## keatite silica
DFT-r2SCAN results
cell volume per atom: 13.6 Å3/atom
lab value: volume = 13.34 Å³/atom (diffraction)

## AgTe3 in No. 229
r2SCAN+rVV10 results
cell volume per atom: 28.0 Å3/atom
lab value: AgTe3 (R3m): volume = 28.44 Å³/atom (diffraction)

## P2TeSe6 in No. 146
r2SCAN+rVV10 results
cell volume per atom: 26.8 Å3/atom

## thallium(III) phosphate in No. 63
DFT-r2SCAN results
cell volume per atom: 13.1 Å3/atom
lab value: volume = 12.73 Å³/atom (diffraction)

## M-neodymium tantalate
DFT-r2SCAN results
cell volume per atom: 13.3 Å3/atom
lab value: volume = 13.12 Å³/atom (diffraction)

## Li2SrGeS4 in No. 121
DFT-r2SCAN results
cell volume per atom: 21.0 Å3/atom
lab value: volume = 20.73 Å³/atom (293 K, diffraction)

## DyRu2SiC in No. 63
DFT-r2SCAN results
cell volume per atom: 14.9 Å3/atom

## PbFCl-type lead fluoroiodide
r2SCAN+rVV10 results
cell volume per atom: 26.3 Å3/atom
lab value: volume = 26.33 Å³/atom (293 K, diffraction)

## Ba2Cu2US5 in C2/m
DFT-r2SCAN results
cell volume per atom: 23.5 Å3/atom

## tarbuttite (zinc hydroxyphosphate)
DFT-r2SCAN results
cell volume per atom: 10.8 Å3/atom
lab value: volume = 10.82 Å³/atom (diffraction)

## KHoW2O8 in C2/c
DFT-r2SCAN results
cell volume per atom: 13.0 Å3/atom

## CeRuSiH in No. 129
DFT-r2SCAN results
cell volume per atom: 16.2 Å3/atom

## AgSbO3 in Fd-3m
DFT-r2SCAN results
cell volume per atom: 13.6 Å3/atom
lab value: volume = 13.44 Å³/atom (298 K, diffraction)

## B8 aluminum phosphide
DFT-r2SCAN results
cell volume per atom: 16.0 Å3/atom

## Sr6CaHf(BO3)6 in R-3
DFT-r2SCAN results
cell volume per atom: 12.7 Å3/atom

## NaTa3O8 in No. 72
DFT-r2SCAN results
cell volume per atom: 11.0 Å3/atom
lab value: volume = 11.05 Å³/atom (diffraction)

## Sr3PBr3 in I4132
r2SCAN+rVV10 results
cell volume per atom: 33.9 Å3/atom

## zircon-type thorium germanate
DFT-r2SCAN results
cell volume per atom: 14.4 Å3/atom
lab value: volume = 14.24 Å³/atom (diffraction)

## LuNi2B2C in I4/mmm
DFT-r2SCAN results
cell volume per atom: 10.4 Å3/atom

## LaY3V4O16 in No. 21
DFT-r2SCAN results
cell volume per atom: 13.8 Å3/atom

## CuTe2 in Pa-3
DFT-r2SCAN results
cell volume per atom: 24.4 Å3/atom

## Ca2MgP2 in No. 36
DFT-r2SCAN results
cell volume per atom: 23.6 Å3/atom

## CrTa2F12 in No. 2
r2SCAN+U+rVV10 results
cell volume per atom: 13.6 Å3/atom

## Ag2CdSiTe3Se in No. 8
r2SCAN+rVV10 results
cell volume per atom: 29.4 Å3/atom

## BaEu2PtO5 in No. 117
DFT-r2SCAN results
cell volume per atom: 14.7 Å3/atom
lab value: volume = 14.51 Å³/atom (diffraction)

## Ba3BiO6 in P21/c
DFT-r2SCAN results
cell volume per atom: 18.4 Å3/atom

## Sr2Cu(SeO3)3 in No. 2
DFT-r2SCAN results
cell volume per atom: 15.0 Å3/atom

## Sr2H3I in No. 164
DFT-r2SCAN results
cell volume per atom: 19.9 Å3/atom

## Sr2Mg17 in No. 194
DFT-r2SCAN results
cell volume per atom: 25.8 Å3/atom
lab value: volume = 26.19 Å³/atom (diffraction)

## Sr5V3O12(O2) in No. 176
DFT-r2SCAN results
cell volume per atom: 14.7 Å3/atom

## ZnAlON in No. 29
DFT-r2SCAN results
cell volume per atom: 11.0 Å3/atom

## CsPbF3 in R3c
DFT-r2SCAN results
cell volume per atom: 22.1 Å3/atom
lab value: volume = 21.84 Å³/atom (diffraction)